Calculated properties

formula	symmetry	case	measured	functional	result
α-AgGaO2	-	-	AgGaO2 (Pna21): volume = 13.59 Å³/atom (293 K, diffraction)	PBEsol+D3(BJ)	average volume per atom 12 A^3/atom
As2ILaO4	P4/mmm	-	-	DFT (r2SCAN)	mass density 5.979 g cm⁻³; average nearest-neighbor distance 2.295 Å; lattice parameter a 3.768 Å; length of lattice vector c 9.383 Å; mean bond length between the As site and its 4 nearest neighbours 2.067 Å
O6Pb3Sn	R-3	-	-	MACE-MPA-0 (machine-learned potential)	average volume per atom 15 A^3/atom
As4Ga2In3Sb	R3m	+2% (0001) biaxial strain, out-of-plane dimension fixed	-	DFT (r2SCAN)	calculated band gap Eg 0.0 eV
AsGeNa	R3m	-	-	DFT (PBEsol)	bulk elastic modulus 37 GPa
Hf2S3Se3Zr	P3m1	under 2 GPa pressure	-	rVV10	lowest optical phonon frequency at Γ (imaginary shown as negative) 24.49 cm⁻¹
AlCaZn2	R-3m	using the CaCu2Al cell parameters	-	DFT (r2SCAN)	average nearest-neighbor distance 2.656 Å; mean bond length between the Zn site and its 7 nearest neighbours 2.691 Å
Zr2Ni2Sn	Cmmm	-	-	DFT-LDA	electronic density of states near the Fermi level (within about 0.2 eV) 0.617 states/eV per atom